First-principles data

Rb2TeO2F4 (#87); HLE16; me* 2.27 m_0
antimony trifluoride (SbF3) (#194); PET-OMat-S (machine-learned potential); average volume per atom 12.6 Å3/atom [measured: SbF3 (Ama2): volume = 16.76 Å³/atom (diffraction)]
BaSb (#194); revPBE0; average volume per atom 43.1 Å3/atom
HfPt2S2Se4 (#156); RPA@r²SCAN; E_f -0.83 eV per atom
Au2InBi (Pmmm); optPBE-vdW; E_f -0.10 eV per atom
SnPtS3Te (#156), uniaxial strain ∥ [11-20]: +1.6%; DFT-HSE06; electronic density of states near the Fermi level (within about 0.2 eV) 0.149 states/eV per atom
oxammite (C2H10N2O5), +2.4% biaxial strain parallel to (100), zero out-of-plane strain; rVV10; directionally averaged hole effective mass (harmonic mean) 4.597 m_0; strain energy 2.057 meV/atom; ⟨σ∥⟩ (tension positive) 1.611 GPa
Co4PdPt3 (#8), sheared by +1.5% between the [100] and [010] axes; SOGGA; calculated energy band gap 0.00 eV